Compound, Symmetry, Case, Functional, Result, experiment
TiTa2Nb6, No. 162, -, SevenNet-0 (machine-learned potential), mean atomic volume 18 A^3/atom, -
ordered SbTeSe0.75S0.25, No. 1, uniaxially strained by -1% along [010], PBEsol, ΔE vs. the undeformed cell 0.338 meV/atom; longitudinal stress in uniaxial tension (+) or compression (−) -0.375 GPa, -
Ru5Au, No. 123, with the lattice vectors of Pt5Au, MS0, calculated band-gap energy 0.0 eV, -
BaPb2O3, C2/c, at 2 GPa, PBEsol, median of the optical transition energies 4.978 eV, -
double perovskite NaLa2TaO6, -, biaxially strained by +1.6% in the (100) plane, r2SCAN, ΔE vs. the undeformed cell 4.159 meV/atom; average in-plane stress (σ_xx + σ_yy)/2 (tensile > 0) 3.142 GPa, -
SnBrI, No. 62, -, r2SCAN+rVV10, calculated band-gap energy 2.6 eV, -
Zr2Nb2Ge3, C2/m, -, r2SCAN, mean bond length between the Nb site and its 4 nearest neighbours 2.703 Å, -
LaRuAl, No. 12, -, r2SCAN+rVV10, density of states within about 0.2 eV of the Fermi energy 0.587 states/eV per atom, -
double perovskite Cs2NaBiBr6, -, -, BEEF-vdW, bulk modulus B_0 15 GPa, -
CaRh5, No. 191, -, PBEsol+DMFT, largest persistent d-electron local moment in the paramagnet 0.207 μ_B; highest instantaneous on-site magnetic moment of the d electrons 1.274 μ_B; quasiparticle mass enhancement factor m*/m_b 1.293, -
Mg4CuGa, No. 97, pressurized to 6 GPa, WC, density of states within about 0.2 eV of the Fermi energy 0.350 states/eV per atom, -
U3Si, No. 139, Fmmm symmetry prior to relaxation, PET-OMat-S (machine-learned potential), bulk modulus B_0 130 GPa, U3Si (I4/mcm): bulk modulus = 101.8 GPa